First-principles data

- Li8WO6 [R-3], -1.5% biaxial strain in the (0001) plane: PBEsol computed band gap Eg 0.00 eV
- CsVMo2O8 [P-3m1], at 2 GPa: r2SCAN highest spin magnetic moment among all atomic sites 1.573 Bohr magnetons
- In6N5P [P3m1]: r2SCAN D(E) averaged from about 0.4 eV below to about 0.4 eV above EF 0.056 states/eV per atom
- Sr2CeSnO6 [P4/mmm], at 6 GPa: PET-OMat-S+D3(BJ) (machine-learned potential) volume per atom 14.7 Å³/atom
- Sr2CaTeO6 [C2/m]: PBEsol formation energy per atom -2.49 eV/atom
- ZrTiV2O8 [Cm]: MACE-MPA-0 (machine-learned potential) shear modulus (VRH average) 49.02 GPa, Young's modulus (Voigt–Reuss–Hill average) 131.6 GPa
- rock-salt AgF [Fm-3m], +1.2% uniaxial strain along [001]: revPBE mean magnitude of the group velocity on the Fermi surface 2.167 10⁵ m/s
- SrMnPbBi [I4/mmm]: LDA (remark: not the ground state) net magnetic moment μ 0.88 Bohr magnetons per atom
- NaLiS2 [P63/mmc], +1.6% uniaxial strain along [1-100], other dimensions held: RPBE computed smallest direct gap 1.106 eV
- AlBN2 [R3m]: r2SCAN volume per atom 8.2 Å³/atom
- MnFe2Ni9 [P4/mmm], -0.5% biaxial strain in the (001) plane: MEAM (force field) strain-induced change in total energy 0.468 meV/atom, mean biaxial stress (tension positive) -1.342 GPa
- hexagonal perovskite RbNiCl3, -2.25% biaxial strain in the (0001) plane: PBE highest spin magnetic moment among all atomic sites 1.479 Bohr magnetons, strain-induced change in total energy 3.188 meV/atom, mean biaxial stress (tension positive) -0.926 GPa; vs observed: unstrained RbNiCl3 (P63/mmc): ordered moment = 1.3 μB (for Ni, neutron diffraction)
- Hf2Ta5C7 [I4/mmm]: SevenNet-0 (machine-learned potential) (remark: without LO-TO splitting) top zone-centre optical mode 621 1/cm
- PbZnTe2 [R3m]: PBE (remark: doubtful: it includes the strain energy of another functional's geometry) formation energy per atom -0.29 eV/atom
- HfNbSi4 [Amm2]: PET-OMAD-S (machine-learned potential) formation energy per atom -0.60 eV/atom
- Ag [Fm-3m]: PET-OMAD-S (machine-learned potential) longitudinal wave velocity of the polycrystalline aggregate 3.929 km s⁻¹, aggregate shear-wave velocity VS 1.940 km s⁻¹, elastic-constant Debye temperature TD 254.2 K; vs observed: longitudinal speed of sound = 3.6 km/s (approximate), transverse speed of sound = 1590 m/s, or 1.59 km/s (from measured elastic properties), Debye temperature = 225 K (compiled low-temperature limit)
- HfRe2 [P63/mmc]: PBE volume per atom 17.3 Å³/atom
- rutile GeO2 [P42/mnm], started as Pnnm: PBE+D3(BJ) (remark: doubtful: it includes the strain energy of another functional's geometry) formation energy per atom -1.69 eV/atom; vs observed: formation enthalpy = -580.1 kJ/mol (298.15 K)
- Ge5SiC2 [R3m], +2% biaxial strain in the (0001) plane: PBE D(E) averaged from about 0.2 eV below to about 0.2 eV above EF 0.057 states/eV per atom, strain-induced change in total energy 8.058 meV/atom, mean biaxial stress (tension positive) 3.637 GPa
- NiC6 [P6/mmm]: LDA volume per atom 7.9 Å³/atom
- NbCo2 [Fd-3m]: SevenNet-0 (machine-learned potential) lowest optical phonon frequency at Γ (imaginary shown as negative) 53.82 1/cm
- NiPt2 [Fm-3m]: PBE D_calc 15.57 g cm⁻³, avg. NN distance rNN 2.496 angstrom, a-axis length 5.763 angstrom, ⟨dNN⟩ (Pt site, 4-fold coordination) 2.496 angstrom
- PdSi [P213], on the lattice of CoSi: PBEsol computed band gap Eg 0.00 eV; vs observed: unstrained PdSi (B31, Pnma): band gap = 0 eV (a metal, no gap)
- PtCo7Ge7Si [Cm]: PBE D(E) averaged from about 0.4 eV below to about 0.4 eV above EF 0.588 states/eV per atom